We ran DFT-PBEsol on W and found that its electronic DOS in a window of about ±0.4 eV centered on the Fermi energy is 0.474 states/eV per atom, its direction-averaged Drude plasma frequency is 7.778 eV and its directionally averaged resistivity–mean free path product is 7.958 10⁻¹⁶ Ω m². Measurements on it find a plasma energy of 6.41 eV (Drude fit by eye to infrared optical constants). Measurements on W (Im-3m) find a product of resistivity and mean free path of 10.1 10⁻¹⁶ Ω m² (film, by Fuchs' model, Fuchs-Sondheimer fit of resistivity against thickness). We ran PW91 on Sn4S4SeTe3 in Cm and found that its electronic DOS in a window of about ±0.4 eV centered on the Fermi energy is 0.204 states/eV per atom. When Rh is calculated with DFT-r2SCAN, the electronic DOS in a window of about ±0.4 eV centered on the Fermi energy is 1.373 states/eV per atom. We ran DFT-PBE on Zn4SSeTe2 in P4mm and found that its electronic DOS in a window of about ±0.4 eV centered on the Fermi energy is 0.205 states/eV per atom. When NbMoSe2S2 in Cm (m/n superlattice, m = 1, n = 1) is calculated with r2SCAN+D3(BJ) (remark: doubtful), the electronic DOS in a window of about ±0.4 eV centered on the Fermi energy is 0.427 states/eV per atom. We ran DFT (LDA) on Ta3Sb in Pm-3n and found that its electronic DOS in a window of about ±0.4 eV centered on the Fermi energy is 0.448 states/eV per atom. We ran DFT-PBEsol on PtAg2Au2 in P2/c (m/n superlattice, m = 2, n = 2) and found that its electronic DOS in a window of about ±0.4 eV centered on the Fermi energy is 0.367 states/eV per atom. When HfZrN2 in P-6m2 is calculated with DFT-PBE, the electronic DOS in a window of about ±0.4 eV centered on the Fermi energy is 0.257 states/eV per atom.